| formula | space group | case | method | remark | result | measured |
|---|---|---|---|---|---|---|
| ordered IrSi0.25Ge0.75 | I4mm, No. 107 | - | DFT-r2SCAN | - | density of states within about 0.2 eV of the Fermi level 0.675 states/eV per atom | - |
| Sr2NbTiO6 | P4/mmm, No. 123 | +1% biaxial strain in the (001) plane | DFT-PBEsol | - | density of states within about 0.2 eV of the Fermi level 0.214 states/eV per atom; energy relative to the unstrained cell 3.030 meV/atom; mean in-plane stress, positive in tension 3.849 GPa | - |
| VHfTaS6 | P3m1, No. 156 | +1% uniaxial strain along [1-100] | DFT-PBE | - | density of states within about 0.2 eV of the Fermi level 0.341 states/eV per atom; spin polarisation near the Fermi level 42.62 %; largest spin moment on one atom 1.419 μB | - |
| Heusler FeCo2Si | - | +1% biaxial strain in the (001) plane, other dimensions held | PW91 | doubtful | density of states within about 0.2 eV of the Fermi level 0.954 states/eV per atom; spin polarisation near the Fermi level -59.60 % | - |
| hexagonal manganese monoantimonide | - | - | DFT-PBE | - | density of states within about 0.2 eV of the Fermi level 0.602 states/eV per atom; spin polarisation near the Fermi level -6.50 %; largest spin moment on one atom 3.234 μB | ordered moment 3.3 μB (NiAs type, powder, for Mn, 293 K, magnetic form factor extrapolated to zero scattering vector, neutron diffraction) |
| rock-salt HfN | Fm-3m | - | SCAN | - | density of states within about 0.2 eV of the Fermi level 0.291 states/eV per atom; mean Fermi velocity 11.31 10⁵ m/s; shear modulus (Hill average) 168.3 GPa; Young's modulus (Hill average) 423.4 GPa; elastic constant C11 636.0 GPa; elastic constant C12 119.4 GPa | shear modulus 141 GPa (isotropic average), Young's modulus 498 GPa (rock salt, orientation average from single-crystal elastic constants), C11 679 GPa (rock salt), C12 119 GPa (295 K, neutron scattering) |
| CaIn2 | P63/mmc | +2.4% biaxial strain in the (0001) plane | DFT-PBEsol | - | density of states within about 0.2 eV of the Fermi level 0.196 states/eV per atom; energy relative to the unstrained cell 9.479 meV/atom; mean in-plane stress, positive in tension 2.635 GPa | - |
| TiTaNbN3 | Imm2, No. 44 | - | DFT-PBE | - | density of states within about 0.2 eV of the Fermi level 0.430 states/eV per atom | - |